1. post-titanite CaGe₂O₅, tin dopant on a germanium site (Sn_{Ge}) (6-fold site), 1 in 8: DFT-HSE06 theoretical widest band gap in the vicinity of the Fermi level 4.712 eV, theoretical energy gap between occupied and unoccupied states 4.712 eV
2. KMgAuSe₂ (No. 13), neutral missing magnesium atom (v_{Mg}), 30-atom cell: DFT-HSE06 theoretical widest band gap in the vicinity of the Fermi level 1.810 eV, theoretical energy gap between occupied and unoccupied states 1.810 eV
3. delafossite LaCuO₂ (No. 166): HISS theoretical widest band gap in the vicinity of the Fermi level 4.376 eV, theoretical energy gap between occupied and unoccupied states 4.376 eV
4. β-V2O5 (P21/m), Ni substituting for V (4-fold site), 1 in 8: HSE06+D3(BJ) theoretical widest band gap in the vicinity of the Fermi level 2.475 eV, theoretical energy gap between occupied and unoccupied states 2.475 eV, net spin magnetisation per cell 1 μ_B, maximum spin magnetic moment on a single atom 0.810 μ_B; vs measured: undoped V2O5 (Pmmn): band gap 2.2 eV (indirect)
5. Cs₂Sn₂O₃ (No. 166): DD-RSH-CAM theoretical widest band gap in the vicinity of the Fermi level 2.510 eV, theoretical energy gap between occupied and unoccupied states 2.510 eV
6. KNaZn3O4 (Cm), neutral O vacancy (next to 1 Na and 3 Zn), 27-atom cell: r2SCAN+D4 theoretical widest band gap in the vicinity of the Fermi level 2.240 eV, theoretical energy gap between occupied and unoccupied states 2.240 eV
7. Pb4CdTe5 (C2/m), Bi substituting for Pb (site 2 of 2), 1 in 12: DFT-HSE06 (remark: doubtful: the k-mesh, or the interpolation on it, may be too coarse) theoretical widest band gap in the vicinity of the Fermi level 0.620 eV
8. CuZn₂AlTe₄ (No. 121), tin dopant on an aluminum site (Sn_{Al}), 1 in 5: DFT-HSE06 theoretical widest band gap in the vicinity of the Fermi level 0.809 eV, theoretical energy gap between occupied and unoccupied states 0.416 eV, net spin magnetisation per cell 1 μ_B, maximum spin magnetic moment on a single atom 0.137 μ_B
9. tetragonal SrHfO3 (I4/mcm), Na substituting for Hf, 1 in 6: DFT-HSE06 theoretical widest band gap in the vicinity of the Fermi level 3.056 eV, theoretical energy gap between occupied and unoccupied states 0.000 eV; vs measured: undoped SrHfO3 (cubic perovskite, Pm-3m): band gap 6.1 eV
10. Na₂GeHfSe₄ (No. 10), bismuth dopant on a germanium site (Bi_{Ge}), 1 in 4: DFT-PBEsol theoretical widest band gap in the vicinity of the Fermi level 0.542 eV, theoretical energy gap between occupied and unoccupied states 0.000 eV
11. ScBi₂AlO₆ (No. 14), lead dopant on a bismuth site (Pb_{Bi}), 1 in 8: HISS theoretical widest band gap in the vicinity of the Fermi level 2.809 eV, theoretical energy gap between occupied and unoccupied states 1.262 eV, net spin magnetisation per cell 1 μ_B, maximum spin magnetic moment on a single atom 0.208 μ_B
12. Sb₂Se₂Te (No. 160), beryllium dopant on an antimony site (Be_{Sb}) (next to 3 Se and 3 Te), 25% Be: DFT-HSE06 theoretical widest band gap in the vicinity of the Fermi level 0.676 eV, theoretical energy gap between occupied and unoccupied states 0.000 eV
13. KBO₂ (potassium metaborate) (No. 167), germanium dopant on a boron site (Ge_{B}), 1 in 12: DD-r2SCANH (remark: doubtful) theoretical widest band gap in the vicinity of the Fermi level 5.092 eV
14. CdGeN₂ (cadmium germanium nitride) (No. 122), gallium dopant on a cadmium site (Ga_{Cd}), 1 in 10: DFT-HSE06 theoretical widest band gap in the vicinity of the Fermi level 1.840 eV, theoretical energy gap between occupied and unoccupied states 0.000 eV
15. In₃Ga₃AlP₇ (No. 160): DFT-r2SCAN theoretical widest band gap in the vicinity of the Fermi level 1.364 eV, theoretical energy gap between occupied and unoccupied states 1.364 eV
16. In₂GaAl₃N₆ (No. 6): DD-PBE0 theoretical widest band gap in the vicinity of the Fermi level 2.768 eV, theoretical energy gap between occupied and unoccupied states 2.768 eV
17. ZnTe (zinc telluride) (No. 181), germanium dopant on a tellurium site (Ge_{Te}), 1 in 12: WC theoretical widest band gap in the vicinity of the Fermi level 0.413 eV, theoretical energy gap between occupied and unoccupied states 0.000 eV; vs measured: undoped ZnTe (phase not stated): band gap 2.37 eV (80 K, direct)
18. Sr₂SnO₄ (distrontium stannate) (No. 138), chromium dopant on a tin site (Cr_{Sn}), 1 in 4: SCAN+rVV10 theoretical widest band gap in the vicinity of the Fermi level 1.105 eV, theoretical energy gap between occupied and unoccupied states 0.770 eV; vs measured: undoped Sr2SnO4 (Cmce): optical gap 4.6 eV (roughly, at an unstated temperature, by optical absorption)
19. Sc7AlN8 (Pmmm), P substituting for N (site 1 of 4), 1 in 16: DFT-HSE06 theoretical widest band gap in the vicinity of the Fermi level 0.779 eV, theoretical energy gap between occupied and unoccupied states 0.779 eV
20. CsCuS (No. 63), chlorine dopant on a sulfur site (Cl_{S}), 1 in 12: DD-RSH-CAM theoretical widest band gap in the vicinity of the Fermi level 1.862 eV, theoretical energy gap between occupied and unoccupied states 1.862 eV, net spin magnetisation per cell 1 μ_B, maximum spin magnetic moment on a single atom 0.101 μ_B
21. Na₂TlSbI₆ (No. 146), neutral missing sodium atom (v_{Na}) (site 1 of 2), 30-atom cell: DFT-HSE06 theoretical widest band gap in the vicinity of the Fermi level 1.926 eV, theoretical energy gap between occupied and unoccupied states 0.000 eV
22. GaPSe₄ (No. 112): GW (G0W0@HSE06) theoretical widest band gap in the vicinity of the Fermi level 2.819 eV, theoretical energy gap between occupied and unoccupied states 2.819 eV
23. MgCd₃S₄ (No. 156): DFT-HSE06 theoretical widest band gap in the vicinity of the Fermi level 2.552 eV, theoretical energy gap between occupied and unoccupied states 2.552 eV
24. Sr2SiS4 (P21/m): r2SCAN0 theoretical widest band gap in the vicinity of the Fermi level 4.936 eV, theoretical energy gap between occupied and unoccupied states 4.936 eV; vs measured: band gap 4.35 eV (monoclinic P21/m, powder, diffuse reflectance)
25. monoclinic scandium(III) oxide, cadmium dopant on a scandium site (Cd_{Sc}) (site 2 of 3), 1 in 18: DFT-HSE06 theoretical widest band gap in the vicinity of the Fermi level 4.394 eV, theoretical energy gap between occupied and unoccupied states 0.363 eV, net spin magnetisation per cell 1 μ_B, maximum spin magnetic moment on a single atom 0.283 μ_B; vs measured: undoped Sc2O3 (Ia-3): optical gap 5.65 eV (polycrystal, Tauc analysis of the UV absorption edge)
26. YScN₂ (No. 164): DFT-HSE06 theoretical widest band gap in the vicinity of the Fermi level 0.885 eV, theoretical energy gap between occupied and unoccupied states 0.885 eV
27. K₃CrH₆ (No. 225), neutral native chromium interstitial (Crᵢ), 40-atom cell: DD-RSH-CAM (remark: doubtful) theoretical widest band gap in the vicinity of the Fermi level 2.780 eV
28. Sc2Sb2Se3Te3, Pb substituting for Sb (3-fold site) in a sheet, 25% Pb: DFT-HSE06 theoretical widest band gap in the vicinity of the Fermi level 0.633 eV, theoretical energy gap between occupied and unoccupied states 0.000 eV
29. K₂VCl₃F (No. 71), sulfur dopant on a chlorine site (S_{Cl}) (next to 1 V), 1 in 15: DFT-HSE06 (remark: not the ground state) theoretical widest band gap in the vicinity of the Fermi level 2.038 eV, theoretical energy gap between occupied and unoccupied states 2.038 eV, net spin magnetisation per cell 14 μ_B, maximum spin magnetic moment on a single atom 2.395 μ_B
30. Ba₄Hf₃S₁₀ (No. 139): DFT-HSE06 theoretical widest band gap in the vicinity of the Fermi level 1.451 eV, theoretical energy gap between occupied and unoccupied states 1.451 eV
31. InGa₇P₂As₆ (No. 35), antimony dopant on an arsenic site (Sb_{As}) (site 3 of 3), 1 in 12: HLE17 theoretical widest band gap in the vicinity of the Fermi level 0.579 eV, theoretical energy gap between occupied and unoccupied states 0.579 eV
32. Hg₆SSe₅ (No. 5), iodine dopant on a selenium site (I_{Se}) (site 2 of 3), 1 in 15: HSE06+D3(BJ) theoretical widest band gap in the vicinity of the Fermi level 1.071 eV, theoretical energy gap between occupied and unoccupied states 0.000 eV